cubic MoRu3 in Pm-3m
functional: PBEsol
cell volume per atom: 13.8 Å^3/atom

Li2TaNbO6 in P1
functional: PBEsol
cell volume per atom: 12.3 Å^3/atom

Hf2CuAg in Cmm2
functional: r2SCAN
cell volume per atom: 18.0 Å^3/atom

trigonal Sr3Se2Te in P-3m1
functional: TM
cell volume per atom: 32.4 Å^3/atom

tetragonal CaAl4 in I4/mmm
functional: r2SCAN
cell volume per atom: 21.0 Å^3/atom

WRuAl in P3112
functional: r2SCAN
cell volume per atom: 14.6 Å^3/atom

rhombohedral KNa2Au3SbAs in R3m
functional: LDA
cell volume per atom: 23.3 Å^3/atom

cubic Au2As in Fm-3m
functional: GAM
cell volume per atom: 22.0 Å^3/atom

orthorhombic In5As2PSO2 in Pmm2
functional: LDA
cell volume per atom: 25.0 Å^3/atom

half-Heusler HfPtGe, +1.2% uniaxial deformation along [001]
functional: PET-OMAD-S (machine-learned potential)
cell volume per atom: 19.0 Å^3/atom

hexagonal Fe3InSn2 in P6/mmm
functional: HSE12s
remark: not the ground state; doubtful
cell volume per atom: 20.1 Å^3/atom

rhombohedral Mo2SnN in R3m
functional: r2SCAN
cell volume per atom: 14.8 Å^3/atom

CaAg2GeS4 in I222, +1.5% uniaxial strain along [100]
functional: HSE06
cell volume per atom: 22.3 Å^3/atom

trigonal AlSCl in P3m1
functional: HSE06+D3
cell volume per atom: 23.9 Å^3/atom

KRuF6 in R-3
functional: PBEsol
cell volume per atom: 20.9 Å^3/atom

trigonal Zr6N in P-31m
functional: PBEsol
cell volume per atom: 19.9 Å^3/atom

tetragonal InSbS4 in I-4
functional: PBEsol
cell volume per atom: 27.2 Å^3/atom

Sr3SSe2 in P-3m1, +1% uniaxial strain along [1-100]
functional: PET-MAD-S 1.6 (machine-learned potential)
cell volume per atom: 29.9 Å^3/atom

rhombohedral W2C in R-3m
functional: LDA
cell volume per atom: 12.1 Å^3/atom

orthorhombic SnSiO4 in Cmmm, (010) in-plane biaxial strain of +1%
functional: rigid-ion Morse (force field)
cell volume per atom: 10.2 Å^3/atom

orthorhombic BaO2 in Cmcm
functional: HSE06
remark: doubtful: it relaxed to a cell whose proportions differ from the given one's by over 8%
cell volume per atom: 20.8 Å^3/atom
experiment: BaO2 (I4/mmm): volume 16.33 Å³/atom (diffraction)

monoclinic SnGe2Pb2 in Cm
functional: r2SCAN
cell volume per atom: 32.2 Å^3/atom

GeSiC in P-3m1
functional: MS1
cell volume per atom: 14.8 Å^3/atom

cubic SiCl4 in I-43m
functional: CHGNet 0.3.0+D3(BJ) (machine-learned potential)
cell volume per atom: 30.9 Å^3/atom